When Hf4FeCuP2 (Pm) (+3% uniaxial strain along [001]) is calculated with r2SCAN meta-GGA, the lattice parameter a is 5.160 Å, the unit cell dimension b is 3.522 Å, the c-axis length is 7.663 Å, the volumetric mass density is 11.32 g/cm3, the average nearest-neighbor distance ⟨d_NN⟩ is 2.473 Å and the d_min(Hf–first shell) is 2.582 Å. When α-Mg2P2O7 (P2_1/c) is calculated with r2SCAN meta-GGA, the lattice parameter a is 6.954 Å, the unit cell dimension b is 8.290 Å, the c-axis length is 9.069 Å, the volumetric mass density is 3.089 g/cm3, the average nearest-neighbor distance ⟨d_NN⟩ is 1.611 Å and the β (conventional cell) is 113.8 °. When it is measured, b = 8.295 Å (X-ray diffraction, on the paper's own axes) and the density is 3.06 g/cm³ (monoclinic). We ran GGA-PBEsol on Co2Cu2NiAg (Amm2) and found that its lattice parameter a is 3.800 Å, its unit cell dimension b is 3.532 Å, its c-axis length is 10.59 Å, its volumetric mass density is 9.618 g/cm3 and its average nearest-neighbor distance ⟨d_NN⟩ is 2.436 Å. We ran GGA-PBEsol on Ti3CrCN (Amm2) (moments aligned ↑↑↓) and found that its lattice parameter a is 2.985 Å, its unit cell dimension b is 6.993 Å, its c-axis length is 6.670 Å, its volumetric mass density is 5.285 g/cm3 and its average nearest-neighbor distance ⟨d_NN⟩ is 1.995 Å. When Mo2Al3 (I4/mmm) (under 6 GPa) is calculated with r2SCAN meta-GGA, the lattice parameter a is 3.280 Å, the c-axis length is 13.68 Å, the volumetric mass density is 6.159 g/cm3, the average nearest-neighbor distance ⟨d_NN⟩ is 2.625 Å, the d_min(Mo–first shell) is 2.550 Å and the longest Mo bond length in the first coordination shell is 2.873 Å. We ran r2SCAN meta-GGA on ZrSnSe2S2 (P-4) (under 1.5 GPa) and found that its lattice parameter a is 5.614 Å, its c-axis length is 10.84 Å, its volumetric mass density is 4.199 g/cm3, its average nearest-neighbor distance ⟨d_NN⟩ is 2.460 Å, its d_min(Se–first shell) is 2.535 Å and its longest Se bond length in the first coordination shell is 2.539 Å. We ran HSE06 hybrid DFT on GeSnSTe (R3m) and found that its lattice parameter a is 4.128 Å, its c-axis length is 42.94 Å, its volumetric mass density is 5.519 g/cm3, its average nearest-neighbor distance ⟨d_NN⟩ is 2.768 Å, its d_min(S–first shell) is 2.724 Å and its longest S bond length in the first coordination shell is 3.229 Å. When SrCu2O2 (I41/amd) (+1.5% uniaxial strain along [110]) is calculated with HSE06 hybrid DFT, the lattice parameter a is 5.530 Å, the c-axis length is 9.803 Å, the volumetric mass density is 5.466 g/cm3, the average nearest-neighbor distance ⟨d_NN⟩ is 1.967 Å, the d_min(O–first shell) is 1.846 Å and the longest O bond length in the first coordination shell is 1.846 Å. Experimentally, unstrained SrCu2O2 (I41/amd) has a = 5.469, c = 9.826 Å (powder) and a density of 5.54 g/cm³ (single crystal, X-ray density, X-ray diffraction). We ran r2SCAN meta-GGA on ScZnIn2 (P4/mmm) and found that its lattice parameter a is 4.359 Å, its c-axis length is 4.277 Å, its volumetric mass density is 6.947 g/cm3 and its average nearest-neighbor distance ⟨d_NN⟩ is 3.053 Å. We ran r2SCAN meta-GGA on Hf2ZrTiSi4 (Pm) (-1.5% uniaxial strain along [100]) and found that its lattice parameter a is 5.122 Å, its unit cell dimension b is 3.753 Å, its c-axis length is 6.850 Å, its volumetric mass density is 7.673 g/cm3, its average nearest-neighbor distance ⟨d_NN⟩ is 2.546 Å and its d_min(Zr–first shell) is 2.686 Å. When MnFe3PdNi5 (Pmm2) is calculated with GGA-PBEsol, the lattice parameter a is 2.529 Å, the unit cell dimension b is 3.492 Å, the c-axis length is 12.74 Å, the volumetric mass density is 9.181 g/cm3 and the average nearest-neighbor distance ⟨d_NN⟩ is 2.468 Å. We ran HSE06 hybrid DFT on CaLa2GeO6 (R-3) and found that its lattice parameter a is 5.788 Å, its c-axis length is 13.55 Å, its volumetric mass density is 6.163 g/cm3 and its average nearest-neighbor distance ⟨d_NN⟩ is 2.036 Å. When ordered Ba0.5Sr0.5Ni3 (R-3m) (under 4 GPa) is calculated with r2SCAN meta-GGA, the lattice parameter a is 4.012 Å, the c-axis length is 30.49 Å, the volumetric mass density is 6.764 g/cm3, the average nearest-neighbor distance ⟨d_NN⟩ is 2.451 Å, the d_min(Sr–first shell) is 2.771 Å and the longest Sr bond length in the first coordination shell is 2.771 Å. We ran GGA-PBEsol on CuSe2F (C222_1) (remark: doubtful) and found that its lattice parameter a is 6.543 Å. When Pb2Sn6Se7S (Cm) is calculated with r2SCAN+rVV10, the lattice parameter a is 12.68 Å, the unit cell dimension b is 8.466 Å, the c-axis length is 8.622 Å, the volumetric mass density is 6.589 g/cm3, the average nearest-neighbor distance ⟨d_NN⟩ is 2.724 Å and the β (conventional cell) is 111.3 °. We ran r2SCAN meta-GGA on SnGe2SeTe2 (P-3m1) (+2% biaxial strain in the (11-20) plane) and found that its lattice parameter a is 4.278 Å, its c-axis length is 10.60 Å, its volumetric mass density is 6.003 g/cm3, its average nearest-neighbor distance ⟨d_NN⟩ is 2.961 Å, its d_min(Te–first shell) is 3.004 Å and its longest Te bond length in the first coordination shell is 3.195 Å. We ran HSE06 hybrid DFT on InAl7P2As6 (Pm) and found that its lattice parameter a is 6.952 Å, its unit cell dimension b is 4.015 Å, its c-axis length is 13.30 Å, its volumetric mass density is 3.702 g/cm3, its average nearest-neighbor distance ⟨d_NN⟩ is 2.425 Å and its β (conventional cell) is 99.97 °. When ordered MgSe0.5S0.5 (P-4m2) is calculated with HSE06 hybrid DFT, the lattice parameter a is 4.103 Å, the c-axis length is 5.793 Å, the volumetric mass density is 2.719 g/cm3, the average nearest-neighbor distance ⟨d_NN⟩ is 2.490 Å, the d_min(Se–first shell) is 2.555 Å and the longest Se bond length in the first coordination shell is 2.555 Å. When Hg5Mg2Te7 (R-3m) is calculated with r2SCAN meta-GGA, the lattice parameter a is 4.281 Å, the c-axis length is 73.83 Å, the volumetric mass density is 8.267 g/cm3 and the average nearest-neighbor distance ⟨d_NN⟩ is 3.018 Å. We ran r2SCAN meta-GGA on Cu2SnTe3 (Imm2) and found that its lattice parameter a is 4.362 Å, its unit cell dimension b is 12.98 Å, its c-axis length is 6.081 Å, its volumetric mass density is 6.061 g/cm3 and its average nearest-neighbor distance ⟨d_NN⟩ is 2.610 Å. When it is measured, a = 4.274, b = 12.833 Å (powder XRD, on the paper's own axes). When Cu2SnTe3 (cubic, F-43m) is measured, the density is 6.29 g/cm³ (calculated from X-ray cell). We ran HSE06 hybrid DFT on Sc2InGaN4 (Ima2) (under 7.5 GPa) and found that its lattice parameter a is 6.658 Å, its unit cell dimension b is 6.685 Å, its c-axis length is 9.566 Å, its volumetric mass density is 5.156 g/cm3, its average nearest-neighbor distance ⟨d_NN⟩ is 2.005 Å and its d_min(Ga–first shell) is 1.950 Å. When SmAsSe (P4/nmm) (biaxially strained by -3.6% in the (001) plane) is calculated with GGA-PBEsol, the lattice parameter a is 3.818 Å, the c-axis length is 8.885 Å, the volumetric mass density is 7.803 g/cm3, the average nearest-neighbor distance ⟨d_NN⟩ is 2.784 Å, the d_min(Sm–first shell) is 2.826 Å and the longest Sm bond length in the first coordination shell is 3.122 Å. We ran r2SCAN meta-GGA on W2RuNi2Si4 (P3m1) and found that its lattice parameter a is 3.919 Å, its c-axis length is 9.949 Å, its volumetric mass density is 8.765 g/cm3 and its average nearest-neighbor distance ⟨d_NN⟩ is 2.389 Å. When W2RuCo5 (Amm2) (uniaxial strain ∥ [010]: +3%) is calculated with r2SCAN meta-GGA, the lattice parameter a is 4.083 Å, the unit cell dimension b is 5.299 Å, the c-axis length is 8.826 Å, the volumetric mass density is 13.28 g/cm3, the average nearest-neighbor distance ⟨d_NN⟩ is 2.501 Å and the d_min(W–first shell) is 2.497 Å.